First-principles data

Q: What does r2SCAN+D3(BJ) give for W4Se3Te5 [Pm]?
A: The calculated density is 9.267 g cm⁻³, the ⟨d_NN⟩ is 2.662 angstrom, the lattice parameter a is 6.065 angstrom, the unit cell dimension b is 3.422 angstrom, the lattice parameter c is 13.90 angstrom and the cell angle beta (conventional cell) is 90.17 °.

Task: estimate the r2SCAN result for Hf2GeO6 [Immm].
Answer: calculated density 9.573 g cm⁻³, ⟨d_NN⟩ 2.103 angstrom, lattice parameter a 3.512 angstrom, unit cell dimension b 4.958 angstrom, lattice parameter c 10.47 angstrom and average Ge-site bond length (8 nearest neighbors) 2.097 angstrom

Q: What does PBE give for NaAg3Li4S4 [P-43m] (under biaxial strain of +2% in the (001) plane)?
A: The calculated density is 3.674 g cm⁻³, the ⟨d_NN⟩ is 2.630 angstrom, the minimum distance from Li to its nearest neighbors is 2.604 angstrom, the longest Li–X distance (X = first-shell neighbor) is 2.656 angstrom and the out-of-plane strain normal to (001) is -1.758 %.

Task: estimate the PBEsol result for SrAl2SnO6 [R32].
Answer: calculated density 5.687 g cm⁻³, ⟨d_NN⟩ 1.962 angstrom, lattice parameter a 5.264 angstrom, lattice parameter c 13.01 angstrom and average Sn-site bond length (3 nearest neighbors) 2.049 angstrom

Task: estimate the PBE result for filled skutterudite LaFe4Sb12.
Answer: calculated density 7.783 g cm⁻³, ⟨d_NN⟩ 2.609 angstrom, lattice parameter a 9.197 angstrom and average Sb-site bond length (4 nearest neighbors) 2.786 angstrom
Experimentally, LaFe4Sb12 (Im-3) has a = 9.139 Å.

Task: estimate the r2SCAN+rVV10 result for SnO [Fm-3m].
Answer: calculated density 6.907 g cm⁻³, ⟨d_NN⟩ 2.530 angstrom, lattice parameter a 5.060 angstrom and shortest interatomic distance involving Sn 2.530 angstrom
As measured, SnO (tetragonal, P4/nmm) has a density of 6.39 g/cm³.

Task: estimate the PBEsol result for silver antimonate [Pm-3m].
Answer: calculated density 7.536 g cm⁻³, ⟨d_NN⟩ 2.133 angstrom, lattice parameter a 3.940 angstrom and average Sb-site bond length (6 nearest neighbors) 1.970 angstrom

Task: estimate the PBE result for LiBe2CdGe [P4/nmm].
Answer: calculated density 4.407 g cm⁻³, ⟨d_NN⟩ 2.529 angstrom, lattice parameter a 3.658 angstrom, lattice parameter c 11.83 angstrom and average Cd-site bond length (5 nearest neighbors) 2.601 angstrom

Task: estimate the PBE result for FeCo2Ni [P4/mmm].
Answer: calculated density 8.704 g cm⁻³, ⟨d_NN⟩ 2.493 angstrom, lattice parameter a 3.525 angstrom, lattice parameter c 3.568 angstrom and average Co-site bond length (12 nearest neighbors) 2.503 angstrom

Q: What does PBEsol give for Mg3Cu5S7Se [P3m1]?
A: The calculated density is 3.733 g cm⁻³, the ⟨d_NN⟩ is 2.288 angstrom, the lattice parameter a is 3.773 angstrom, the lattice parameter c is 25.04 angstrom and the average Cu-site bond length (4 nearest neighbors) is 2.284 angstrom.

Task: estimate the PBEsol result for Ni3GaN [Pm-3m].
Answer: calculated density 8.299 g cm⁻³, ⟨d_NN⟩ 2.021 angstrom, lattice parameter a 3.732 angstrom and average Ni-site bond length (2 nearest neighbors) 1.866 angstrom

Task: estimate the PBE result for TaSi2C3 [P3m1].
Answer: calculated density 6.393 g cm⁻³, ⟨d_NN⟩ 1.943 angstrom, lattice parameter a 3.179 angstrom, lattice parameter c 8.104 angstrom and average Ta-site bond length (4 nearest neighbors) 2.082 angstrom

Task: estimate the PBE result for TaMoN [P4/nmm].
Answer: calculated density 12.90 g cm⁻³, ⟨d_NN⟩ 2.192 angstrom, lattice parameter a 3.092 angstrom, lattice parameter c 7.836 angstrom and mean distance between the Mo site and its first-shell neighbors 2.184 angstrom
When TaMoN (P4/nmm) is measured, a = 3.081, c = 7.8 Å (diffraction).

Q: What does PBE give for V4AlC3 MAX phase [P6_3/mmc]?
A: The calculated density is 5.271 g cm⁻³, the ⟨d_NN⟩ is 2.122 angstrom, the lattice parameter a is 2.919 angstrom, the lattice parameter c is 22.78 angstrom and the mean distance between the V site and its first-shell neighbors is 2.054 angstrom.
In experiments on it, the density is 5.16 g/cm³ (theoretical density from lattice parameters) and a = 2.93, c = 22.74 Å.

Task: estimate the PBEsol result for alpha-cesium lead bromide (uniaxially strained by +1% along [110]).
Answer: calculated density 4.722 g cm⁻³, ⟨d_NN⟩ 3.179 angstrom, minimum distance from Br to its nearest neighbors 2.940 angstrom, longest Br–X distance (X = first-shell neighbor) 2.945 angstrom and average transverse strain -0.391 %
Measurements on unstrained CsPbBr3 (orthorhombic, Pnma) find a density of 4.86 g/cm³.

Q: What does r2SCAN give for Hf3Si3P8 [C2]?
A: The calculated density is 5.141 g cm⁻³, the ⟨d_NN⟩ is 2.336 angstrom, the lattice parameter a is 11.32 angstrom, the unit cell dimension b is 8.578 angstrom, the lattice parameter c is 7.604 angstrom and the cell angle beta (conventional cell) is 130.6 °.